First-principles data

With PBE, we obtain for fcc Ir (Fm-3m) (at 10 GPa) a mean atomic volume of 14 Å³/atom. When Ir (Fm-3m) at ambient pressure is measured, the volume is 14.15 Å³/atom (diffraction).
With PET-MAD-S 1.6 (machine-learned potential), we obtain for InLu3N4 (Cmmm) a mean atomic volume of 13 Å³/atom.
With LDA, we obtain for TeCl2 (tellurium(II) chloride) (P4_2/mnm) a mean atomic volume of 35 Å³/atom.
Calculations on GaO6ScY2 (R3) with PBEsol yield a mean atomic volume of 12 Å³/atom.
Calculations on Hg2PbSeTe2 (Imm2) with r2SCAN yield a mean atomic volume of 37 Å³/atom.
With PBEsol, we obtain for PbMg5S2Se4 (Cm) a mean atomic volume of 27 Å³/atom.
With PBE, we obtain for ScTlZn (P6_3/mmc) a mean atomic volume of 21 Å³/atom.
Calculations on V5MnO9F3 (Amm2) with PBE+U yield a mean atomic volume of 11 Å³/atom.
Calculations on B2NP (Cm) with GFN1-xTB (tight binding) yield a mean atomic volume of 10 Å³/atom.
With PET-OMat-S (machine-learned potential), we obtain for Al4N3P (Amm2) a mean atomic volume of 13 Å³/atom.
Calculations on AlCMoTi (P-3m1) with PET-OMat-S (machine-learned potential) yield a mean atomic volume of 14 Å³/atom.
Calculations on W3MoO12 (P4) (-1% uniaxial strain along [001]) with SevenNet-l3i5 (machine-learned potential) yield a mean atomic volume of 14 Å³/atom.
With LDA, we obtain for Cl6HfPb (Pmma) a mean atomic volume of 25 Å³/atom.
With vdW-DF-cx, we obtain for NbN (Fm-3m) a mean atomic volume of 11 Å³/atom. Measurements on it find a volume of 10.57 Å³/atom (diffraction).
With MACE-MPA-0 (machine-learned potential), we obtain for C3W4 (R-3m) a mean atomic volume of 11 Å³/atom.
With PET-OMat-S (machine-learned potential), we obtain for BaAg2Pb (R-3m) (-1% uniaxial strain along [0001]) a mean atomic volume of 31 Å³/atom.
With r2SCAN, we obtain for Pt3Ru5 (P-6m2) ((0001)-plane biaxial strain: +2%) a mean atomic volume of 15 Å³/atom.
Calculations on scheelite strontium tungsten oxide (at 2.5 GPa) with PBEsol yield a mean atomic volume of 14 Å³/atom.
Calculations on GaGeSc (P6_3/mmc) with r2SCAN yield a mean atomic volume of 18 Å³/atom.
With PET-OMat-S (machine-learned potential), we obtain for CoGe2Ni3Si2 (Pm) (ε_[010] = -1.5%, uniaxial) a mean atomic volume of 13 Å³/atom.
With PBEsol, we obtain for LaScNb2O8 (I-4) (+1.5% uniaxial strain along [001]) a mean atomic volume of 12 Å³/atom.
With PET-MAD-S 1.6 (machine-learned potential), we obtain for BaO6SnSrZr (F-43m) ((001)-plane biaxial strain: -1%) a mean atomic volume of 14 Å³/atom.
Calculations on Cd3Ni4Si3 (Pm) with SevenNet-0 (machine-learned potential) (remark: doubtful: it relaxed to a cell whose proportions differ from the given one's by over 8%) yield a mean atomic volume of 15 Å³/atom.
With PET-OMat-S (machine-learned potential), we obtain for CrHf2N2W (P4mm) a mean atomic volume of 13 Å³/atom.